Simulation summary

formula; symmetry; method; atomic volume [Å³/atom]; experiment
AgLaO2; R-3m; SevenNet-0 (machine-learned potential); 19.8; -
Ti3Ge2; P4/mbm; DFT (PBEsol); 15.6; -
Co4Fe4Ge3Si; Pm; DFT (PBEsol); 11.2; -
SeZn; C2; rev-vdW-DF2; 20.9; SeZn (F-43m): volume = 22.55 Å³/atom (diffraction)